DFT results

Ge2Sb2Se5 in #164 was studied in optB86b-vdW, where its calculated density equals 5.78 g/cm^3 and its ΔE vs. competing phases equals 3 meV per atom.

Within r2SCAN, from the Fermi surface, titanium oxide (Ti4O5) in #87 is found to have a direction-averaged plasma frequency of 4.66 eV.

LaCoBN in #129 was studied in r2SCAN+rVV10, where its magnetic moment per atom equals 0.00 μB/atom.

Within DFT-HSE06, Ca2P2O7 (calcium pyrophosphate) in #12 is found to have a volume of 13.1 A^3/atom. When Ca2P2O7 (P41) is measured, the volume is 12.27 Å³/atom (diffraction).

lead tin arsenide (PbSn2As3) in #12 was studied in r2SCAN+rVV10, where its formation energy equals -0.04 eV/atom.

intermetallic Ca3Pd2Zn4Ga5 in #71 was studied in DFT-PBEsol, where its average linear CTE at 300 K from full quasi-harmonic PBEsol calculations equals 23.3 ppm/°C, its fraction of the positive thermal expansion canceled by negative-Grüneisen modes at 300 K (PBEsol) equals 0.0 % and its PBEsol thermal expansion mismatch with 21 × 10⁻⁶/K (average linear coefficient at 300 K) equals 1.3 ppm/°C.

Within DFT-r2SCAN, intermetallic LuAuAl in #189 is found to have a formation energy of -0.84 eV/atom.

Within DFT-r2SCAN, intermetallic Sc2RuAg3 in #123 is found to have a formation energy of -0.36 eV/atom.

Cs4HgTeF4 in #156 was studied in rev-vdW-DF2, where its volume equals 29.5 A^3/atom.

Within r2SCAN+rVV10, rubidium molybdenum nitride (Rb6MoN4) in #186 is found to have a calculated energy band gap of 0.61 eV.

Within DFT-r2SCAN, Li2FeO3 in C2/m is found to have a formation energy of -1.86 eV/atom.

magnesium platinum silicide (MgPt2Si) in #187 was studied in DFT-r2SCAN, where its calculated energy band gap equals 0.00 eV.

lead nickel oxide (PbNi3O6) in #146 was studied in r2SCAN+U, where its maximum local magnetic moment equals 1.69 Bohr magnetons, its saturation magnetization equals 0.00 T and its min(E_non-FM) − EFM equals -2 meV per magnetic atom.

Ca4Ti5P2O9 in #14 was studied in a learned potential, on a structure that the potential relaxed and DFT didn't, where its mean atomic volume of the structure optimised with a machine-learned potential and not with DFT equals 12.69 A^3/atom, its formation energy from a machine-learning potential on its own relaxed structure without DFT relaxation equals -2.856 eV/atom and its ΔE_MLIP vs. competing phases (MLIP-relaxed, not DFT-relaxed) equals 63 meV per atom.

CaMnHgP2 in P21/m was studied in r2SCAN+rVV10, where its formation energy equals -0.71 eV/atom.

calcium aluminum vanadium oxide (CaAlVO5) in #15 was studied in r2SCAN+rVV10, where its magnetic moment per atom equals 0.00 μB/atom.

Within DFT-r2SCAN, intermetallic CrOs2Be in #225 is found to have a calculated density of 15.23 g/cm^3, a ΔE vs. competing phases of 133 meV per atom, an E_coh per atom of 5.88 eV/atom and a N(EF) of 0.70 per eV per atom.

mercury iodide (HgI4) in #21 was studied in r2SCAN+rVV10, where its width of the transparency window above the lowest plasmon equals 0.00 eV, its bandwidth of hyperbolic dispersion equals 1.90 eV, its chroma in the L*a*b* color space equals 17, its CIE 1976 lightness (L*) equals 59, its a* (CIE 1976 L*a*b*) equals 10 and its b* equals 14.

Within optB86b-vdW, SbSeBr in Pnma is found to have a volume of 28.8 A^3/atom.

CrB-type yttrium monosilicide was studied in DFT-PBEsol, where its volume equals 21.1 A^3/atom.

YF3 in R-3c was studied in DFT-r2SCAN, where its volume equals 20.6 A^3/atom. Experimentally, YF3 (Pnma) has a volume of 11.95 Å³/atom (diffraction).

lithium scandium copper antimonide (LiScCu2Sb2) in #115 was studied in DFT-HSE06, where its formation energy equals -0.61 eV/atom.

rhombohedral cesium germanium chloride in #160 was studied in DFT-r2SCAN, where its calculated minimum direct energy gap equals 2.37 eV.

Within Boltzmann equation in PET-MAD, on a structure that the potential relaxed and DFT didn't, tungsten iron silicide (WFeSi) in #216 (temperature: 300) is found to have an average phonon thermal conductivity at 300 K from Boltzmann transport with an ML potential of 30.30 W/mK, a largest principal value of the lattice thermal conductivity tensor at 300 K (machine learning interatomic potential, phonon BTE) of 30.30 W/mK, a smallest eigenvalue of κ_lat (ML potential, phonon BTE, T = 300 K) of 30.3 W/mK, a κph anisotropy ratio (max/min, 300 K, MLFF + BTE) of 1.00, a mean lattice contribution to the thermal conductivity at 300 K with all elements monoisotopic (Boltzmann equation, machine-learnt potential) of 30.98 W/mK and an average phonon linewidth-to-frequency ratio at 300 K from the Boltzmann transport equation with a machine-learned interatomic potential of 0.7 %.